HSE06+D3 gives MgZn4Te4Se in R3m a calculated minimum direct band gap of 2.44 eV, a density ρ of 5.35 g/cm^3 and an energy above the convex hull of competing phases of 30 meV atom⁻¹. HSE06 hybrid DFT gives Cs2Mg3H8 in C2/m a calculated minimum direct band gap of 4.08 eV. HSE06 hybrid DFT predicts that OsTe2Cl12 in No. 2 has a calculated minimum direct band gap of 1.38 eV. r2SCAN meta-GGA predicts that SrPtSe2 in No. 12 has a calculated minimum direct band gap of 1.39 eV. HSE06 hybrid DFT gives Fr2SbH in No. 63 a calculated minimum direct band gap of 0.98 eV. HSE06 hybrid DFT predicts that AgZnGaSe3 in No. 8 has a calculated minimum direct band gap of 1.18 eV. HSE06 hybrid DFT predicts that cubic Sr2Si in No. 225 has a calculated minimum direct band gap of 0.77 eV. r2SCANh gives BaTiS3 in Cmc21 a calculated minimum direct band gap of 0.77 eV, a calculated fundamental gap including spin–orbit effects of 0.77 eV, a density ρ of 4.00 g/cm^3 and an energy above the convex hull of competing phases of -9 meV atom⁻¹. In experiments on BaTiS3 (hexagonal room-temperature phase, P63cm), the band gap is 0.3 eV (300 K, scanning tunnelling spectroscopy). In experiments on BaTiS3 (quasi-1D hexagonal, P63cm), the band gap is 0.28 eV (optical absorption).